Calculations on a statistically disordered mixed crystal of MoO0.744S1.256 (space group R3m, #160) with r²SCAN+rVV10 yield a volume of 16.4 Å³ per atom.

With r²SCAN+rVV10, we obtain for CsNbOBr4 (space group C2) a volume of 29.4 Å³ per atom.

Calculations on ZrTe2S6 (space group C2/m) with r²SCAN+rVV10 yield a volume of 24.5 Å³ per atom.

With r²SCAN+rVV10, we obtain for Ca2NiSi (space group R3m, #160) a volume of 26.0 Å³ per atom.

With DFT (r2SCAN), we obtain for a statistically disordered mixed crystal of FeSi0.267Co0.733 (space group Pm-3m, #221) a volume of 11.3 Å³ per atom.

With DFT (r2SCAN), we obtain for a random alloy of ScCo0.5Pt0.5Si (space group Pnma) a volume of 15.6 Å³ per atom.

With DFT (r2SCAN), we obtain for Gd2CuO4 (gadolinium cuprate) (space group Cmce, #64) a volume of 12.9 Å³ per atom. When Gd2CuO4 (I4/mmm) is measured, the volume is 12.75 Å³/atom (diffraction).

Calculations on BiMn7O12 (space group Cm) with DFT (r2SCAN) yield a volume of 10.3 Å³ per atom.

Calculations on a statistically disordered mixed crystal of Y5Si1.5Ga1.5 (space group P6_3/mcm, #193) with DFT (r2SCAN) yield a volume of 25.6 Å³ per atom.

Calculations on a statistically disordered mixed crystal of Mo3Si0.25Ga0.75 (space group Pm-3n, #223) with DFT (r2SCAN) yield a volume of 14.9 Å³ per atom.

With DFT (r2SCAN), we obtain for NiCoAsO6 (space group P-31c, #163) a volume of 9.2 Å³ per atom.

Calculations on Li2Mg2P3O9N (space group P2_13, #198) with DFT (r2SCAN) yield a volume of 11.1 Å³ per atom.

With r²SCAN+U+rVV10, we obtain for Cr2O5 (dichromium pentoxide) (space group Cmcm, #63) a volume of 13.8 Å³ per atom.

With r²SCAN+rVV10, we obtain for a statistically disordered mixed crystal of V0.083Bi1.917Te3 (space group R-3m, #166) a volume of 34.7 Å³ per atom.

Calculations on Cu2TeCl6 (space group R-3) with r²SCAN+rVV10 yield a volume of 23.5 Å³ per atom.

Calculations on a statistically disordered mixed crystal of Ru0.067Al0.933As (space group F-43m, #216) with DFT (r2SCAN) yield a volume of 22.8 Å³ per atom.